Computed values

Task: estimate the a learned potential, Reuss's bound at 300 K, on a structure that the potential relaxed and DFT didn't result for yttrium orthoaluminate (Pnma).
Answer: KR (300 K, MLIP) 206.2 GPa
In the lab, YAlO3 (Pnma) shows a bulk modulus of 192 GPa.

Task: estimate the r²SCAN result for Eu2LuS3 (P-3m1) (remark: the magnetic order is undecided).
Answer: maximum atomic magnetic moment μ_max 6.75 Bohr magnetons, magnetisation μ0M 1.18 T, magnitude of the spin polarization at the Fermi level 26 % and ferromagnetic stabilization energy relative to the lowest competing magnetic order 1 meV per magnetic atom

Task: estimate the r2SCAN+DMFT at 600 K with a fixed double counting result for NbSe5 (Cmcm).
Answer: magnetic-ion share of the DMFT DOS at the gap edge where that share is smaller (0 if gapless or if a wide band sets the gap) 0.00 %

Task: estimate the r2SCAN+rVV10 result for InSn3Sb (Cm).
Answer: modulus of rigidity (G) 25 GPa and Young's modulus E 65 GPa

Task: estimate the r²SCAN result for trirutile magnesium bismuthate.
Answer: calculated density 7.81 g/cc, E_compound − E_competing phases 16 meV/atom and cohesive energy 3.95 eV/atom

Task: estimate the r2SCAN+rVV10 result for FeScAlCrTe6 (P21/m).
Answer: heat of formation -0.55 eV/atom

Task: estimate the r²SCAN result for the (11-20) face of wurtzite magnesium selenide (P63mc).
Answer: surface energy γ 0.51 J m-2

Q: What does r²SCAN give for marcasite-type iron diselenide (Pnnm)?
A: The volume per atom is 16.4 Å^3/atom.
Measurements on FeSe2 (Pnnm) find a volume of 16.48 Å³/atom (50 K, diffraction).